First-principles data

Within PET-OMat-S (machine-learned potential), karelianite (O3V2) (+2% biaxial strain in the (11-20) plane, other dimensions held) (remark: doubtful: it relaxed to a cell whose proportions differ from the given one's by over 8%) is found to have an energy relative to the unstrained structure of 10.74 meV/atom and a mean in-plane normal stress in the tension-positive convention of 7.633 GPa.
In experiments on unstrained O2Te (P41212), the refractive index is 2.26 (at 633 nm). Within HSE06+BSE, orthorhombic O2Te (Fdd2, no. 43) (+2% biaxial strain in the (001) plane) is found to have an E_B of the lowest-lying direct exciton of 0.483 eV, a lowest bright exciton energy of 4.428 eV and a refractive index n at 589 nm with electron-hole interaction of 2.352.
Within r²SCAN, SbCrO3 (R3c) is found to have a calculated electronic band gap of 2.46 eV.
Within GGA-PBEsol, Fe4Ir (I4/m) is found to have a bulk modulus K of 211 GPa.
Within PET-OMat-S (machine-learned potential), tetragonal AgTiZr (I4mm, no. 107) is found to have a bulk modulus K of 99 GPa.
Within PBEsol+D3(BJ), rhombohedral AlBaCuZn (R3m, no. 160) is found to have a calculated electronic band gap of 0.00 eV.
tetragonal CuNb (P4/mmm, no. 123) (on the lattice of NbPt) was studied in HSE, where its average DOS within approximately ±0.2 eV of the Fermi level equals 0.816 states/eV per atom and its average band velocity magnitude at E_F equals 5.273 10⁵ m/s.
Within LDA, Mg2BN2Cl (C2/c) (remark: doubtful: it includes the strain energy of another functional's geometry) is found to have an enthalpy of formation of -1.41 eV atom⁻¹.
Within PBE0, orthorhombic Br2Cl2GeNa2 (Cmmm, no. 65) (+3% uniaxial strain along [010], other dimensions held) is found to have a calculated electronic band gap of 4.38 eV.
NaPS2 (R3m) was studied in LC-ωPBE, where its calculated electronic band gap equals 5.65 eV.
InGa2BAs3P (Cm) was studied in GFN1-xTB (tight binding), where its volume per atom equals 20.9 A^3/atom.
Within GGA-PBEsol, LiRbKSb (F-43m) is found to have an enthalpy of formation of -0.18 eV atom⁻¹.
As measured, SZn (F-43m) has a band gap of 3.67 eV (zinc-blende, 298 K, direct, optical absorption). zinc-blende SZn was studied in B1WC, where its calculated electronic band gap equals 3.18 eV.
tetragonal PdSrTe (I4_1md, no. 109) was studied in GGA-PBEsol, where its enthalpy of formation equals -1.12 eV atom⁻¹.
Within GGA-PBEsol, MnFeAgAl3 (I4/mmm) (remark: without LO-TO splitting) is found to have a top zone-centre optical mode of 384 1/cm.
In the lab, unstrained WS2 (R3m) shows a volume of 17.74 Å³/atom (diffraction). 3R-WS2 (R3m) (+2.4% uniaxial strain along [1-100]) was studied in rev-vdW-DF2, where its volume per atom equals 18.2 A^3/atom.
orthorhombic BN (Fmm2, no. 42) (+3.6% shear strain between [001] and [010]) was studied in BEEF-vdW (remark: doubtful: it relaxed to a cell whose proportions differ from the given one's by over 8%), where its energy relative to the unstrained structure equals -0.046 meV/atom and its shear stress τ equals -0.042 GPa.
Within GGA-PBEsol, orthorhombic Se5Sn4Sr (Immm, no. 71) (-2% uniaxial strain along [010]) is found to have an energy relative to the unstrained structure of 5.002 meV/atom and a uniaxial stress σ (positive in tension) of -3.059 GPa.
cubic OsPdSb (F-43m, no. 216) was studied in r²SCAN-L, where its average DOS within approximately ±0.2 eV of the Fermi level equals 0.552 states/eV per atom and its average band velocity magnitude at E_F equals 6.102 10⁵ m/s.
Within MACE-MPA-0 (machine-learned potential), CaAgMgSi2 (I-4m2) (on the lattice of CaAgZnSi2) (remark: without LO-TO splitting) is found to have a top zone-centre optical mode of 498 1/cm.
Within HISS+SOC, Al2ZnGeO6 (R3) (remark: without LO-TO splitting) is found to have a top zone-centre optical mode of 768 1/cm.
Experimentally, AgGaSSe (alloy, I-42d) has a band gap of 2.33 eV (nanostructure, UV-vis absorption edge extrapolation). AgGaSSe (I212121) was studied in HISS, where its calculated E_g^dir equals 2.436 eV.
tetragonal H4PtSr2 (I4/mmm, no. 139) (-1% biaxial strain in the (001) plane) was studied in r²SCAN+D3(BJ), where its volume per atom equals 14.1 A^3/atom.
Within GGA-PBEsol, cubic AuHf3 (Pm-3n, no. 223) is found to have a volume per atom of 19.6 A^3/atom.